## SnGeSi4N8 [No. 6], -3% uniaxial strain along [001]
PBEsol results
largest N–ligand distance in the first coordination shell: 1.995 Å
average Poisson strain: 0.774 %

## MgAl2O4 [No. 227], on the lattice of MgRh2O4
PBEsol results
computed direct band gap: 3.890 eV

## Sr2Pt2Cd [No. 71], +2.25% shear strain between [100] and [010]
r²SCAN results
computed band gap: 0.00 eV

## HfSiO4 [No. 141], +2.4% uniaxial strain along [100]
PET-MAD-S 1.6 (machine-learned potential) results
minimum optical phonon frequency ω_min at the Γ point (imaginary modes negative): 146.4 cm-1

## TiCrN2 [No. 123], +1.2% biaxial strain in the (110) plane
optB86b-vdW results
magnetic moment: 0.61 μB/atom

## K2SeBr6 [No. 225]
SevenNet-0 (machine-learned potential) results
atomic volume: 34.0 Å^3/atom
experimental value: volume 30.91 Å³/atom (diffraction)

## Ca4BiSbO [No. 107]
PBE results
hole effective mass (harmonic mean over directions): 0.222 m_0

## TlPb3 [Fm-3m]
PBEsol results
atomic volume: 29.7 Å^3/atom

## ferroelectric LiTaO3 [R3c]
r²SCAN results
remark: doubtful: the cell isn't fully relaxed
atomic volume: 10.5 Å^3/atom
experimental value: volume 10.56 Å³/atom (diffraction)

## SnGeHfSiO8 [No. 44]
r²SCAN results
electron effective mass m*: 0.33 m_0

## Al2InGaS6 [No. 146]
LDA results
ρ: 3.967 g/cm3
mean nearest-neighbor separation: 2.384 Å
a-axis lattice constant: 6.145 Å
cell parameter along the c axis: 16.55 Å
mean radius of the first coordination shell around the sulfur site: 2.430 Å

## Sc2AgSiN4 [P-6m2], on the lattice of Sc2AgGeN4
PBEsol results
remark: doubtful
DOS near E_F (about ±0.2 eV): 0.171 states/eV per atom

## ZnSiN2 [P3m1], at 9 GPa
PBE results
atomic volume: 10.3 Å^3/atom

## Ge2SnTiO6 [No. 123]
AM05 results
atomic volume: 12.2 Å^3/atom

## InGa3Se3S [No. 156], at 3 GPa
PBE+D3(BJ) results
(V − V_0)/V_0: -7.433 %

## Ba2RuTaO6 [No. 123]
MACE-MPA-0 (machine-learned potential) results
atomic volume: 14.0 Å^3/atom

## CdHg4Se5 [I-4m2]
MACE-MPA-0+D3(BJ) (machine-learned potential) results
atomic volume: 29.6 Å^3/atom

## ZrSiC2 [No. 186]
LDA results
electron effective mass m*: 0.46 m_0

## rock salt TaC [No. 225]
SCAN results
N(E_F): 0.303 states/eV per atom
Fermi-surface average of v_F: 10.10 10⁵ m/s

## marcasite-type FeSe2 [No. 58]
PBE results
modulus of rigidity (Hill average): 93.06 GPa
isotropic Young's modulus in the Voigt–Reuss–Hill (VRH) scheme: 223.7 GPa

## HfMoN2 [P-3m1]
PET-OMat-S (machine-learned potential) results
minimum optical phonon frequency ω_min at the Γ point (imaginary modes negative): 135.2 cm-1

## AlInGa4As6 [Cm], +3.6% biaxial strain in the (001) plane, other dimensions held
PBEsol results
E_strain: 28.88 meV atom⁻¹
average in-plane stress (tensile positive): 4.979 GPa

## Ge5SSe2Te2 [No. 44]
rev-vdW-DF2 results
remark: doubtful: it includes the strain energy of another functional's geometry
formation energy: -0.18 eV/atom

## Ge2SiN4 [No. 11], +2.4% biaxial strain in the (001) plane, other dimensions held
LDA results
remark: doubtful
E_strain: 19.61 meV atom⁻¹

## Ba2SbNbTe6 [P-3m1], at 2 GPa
HSE06 results
computed band gap: 0.00 eV

## Hf2WTiO8 [Pm]
LDA results
magnetic moment: 0.00 μB/atom

## ZrNbWC3 [No. 156]
SCAN results
remark: doubtful: it includes the strain energy of another functional's geometry
formation energy: -0.49 eV/atom

## BiSbTe3, sheet
PBE results
electron affinity: 4.28 eV

## Cr2PtSe2Te4 [P3m1], +3% biaxial strain in the (0001) plane
rev-vdW-DF2 results
magnetic moment: 0.59 μB/atom

## phenacite-type Ge3N4
PET-OMat-S+D3(BJ) (machine-learned potential) results
atomic volume: 12.5 Å^3/atom

## LiBS2 [P3m1], +2% uniaxial strain along [0001], other dimensions held
GW (G₀W₀@PBE) results
computed direct band gap: 2.507 eV

## LiCuHf4S8 [F-43m]
r²SCAN results
remark: doubtful: it includes the strain energy of another functional's geometry
formation energy: -1.66 eV/atom